Calculated properties

Calculations on AlGaCo$_4$O$_7$ (space group P6$_3$/mmc) with r2SCAN yield a total magnetic moment per atom of 0.00 μ_B/atom.

In experiments on Ni (Fm-3m), the ordered moment is 0.6 μB (for Ni, reduced to saturation at 0 K). With r²SCAN+rVV10, we obtain for fcc Ni a density of states N(E) averaged over approximately E$_F$ ± 0.2 eV of 1.257 states/eV per atom, a mean carrier speed at the Fermi energy of 3.482 10⁵ m/s, an electron spin polarization in an energy window around E$_F$ of -77.47 % and a highest spin moment of any atom of 0.751 μ_B.

With PBEsol, we obtain for GeSi4C5 (space group P3m1) (on the lattice of SnSi4C5) a wavenumber of the lowest-lying optical phonon at the Brillouin zone centre (negative if imaginary) of 129.2 1/cm.

With LDA, we obtain for Ni3Sn (space group R-3m) (on the lattice of Ni3Fe) a density of states N(E) averaged over approximately E$_F$ ± 0.2 eV of 1.291 states/eV per atom, a mean carrier speed at the Fermi energy of 2.260 10⁵ m/s, an electron spin polarization in an energy window around E$_F$ of -36.07 % and a highest spin moment of any atom of 0.344 μ_B.